| Compound | Symmetry | Method | Rigidity modulus μ of the isotropic aggregate [GPa] | Effective isotropic Young modulus Y [GPa] | Poisson coefficient ν in the isotropic approximation | Single-crystal elastic constant C11 [GPa] | Single-crystal elastic constant C12 [GPa] | Single-crystal elastic constant C13 [GPa] | measured |
|---|---|---|---|---|---|---|---|---|---|
| δ′-LiAl₃ | - | revPBE | 42.0 | 103 | 0.225 | 127 | 29.7 | 29.7 | - |
| indium arsenide InAs | - | optB86b-vdW | 25.1 | 64.9 | 0.293 | 73.8 | 41.5 | 41.5 | shear modulus 28 GPa, Young's modulus 76 GPa (polycrystal), Poisson's ratio 0.28 (polycrystal), C11 83.4 GPa (cubic, single crystal, 298 K), C12 46.4 GPa (cubic) |
| diopside (CaMgSi₂O₆) | No. 15 | PBE0 | 69.8 | 172 | 0.236 | 202 | 69.1 | 55.5 | shear modulus 63.7 GPa (diopside), Young's modulus 160.3 GPa (diopside, isotropic mean value for mineral), Poisson's ratio 0.26 (diopside) |
| NaCl-type TbN | - | GGA-PBEsol | 129 | 309 | 0.201 | 364 | 77.0 | 77.0 | - |
| Ir | - | rev-vdW-DF2 | 228 | 565 | 0.242 | 606 | 244 | 244 | shear modulus 209 GPa (polycrystal, 298 K), Young's modulus 530 GPa (fcc, approximate), Poisson's ratio 0.26, C11 600 GPa (single crystal, 294 K), C12 242 GPa (single crystal, 300 K) |
| orthorhombic SnSe | No. 62 | r²SCANh | 16.3 | 39.8 | 0.220 | 37.5 | 9.1 | 10.8 | shear modulus 16 GPa (α), Young's modulus 39 GPa (α), Poisson's ratio 0.22 (α) |
| Zr₂SnC MAX phase | No. 194 | GGA-PBEsol | 87.0 | 216 | 0.243 | 243 | 68.2 | 98.5 | Young's modulus 178 GPa |
| portlandite Ca(OH)₂ | - | HSEsol | 21.9 | 54.9 | 0.256 | 111 | 35.6 | 10.4 | shear modulus 20.9 GPa (single crystal, Brillouin scattering), Young's modulus 51.4 GPa (single crystal, Brillouin scattering), Poisson's ratio 0.23 (single crystal, Brillouin scattering), C11 102.8 GPa (single crystal, Brillouin scattering), C12 32.1 GPa (single crystal, Brillouin scattering), C13 8.4 GPa (single crystal, Brillouin scattering) |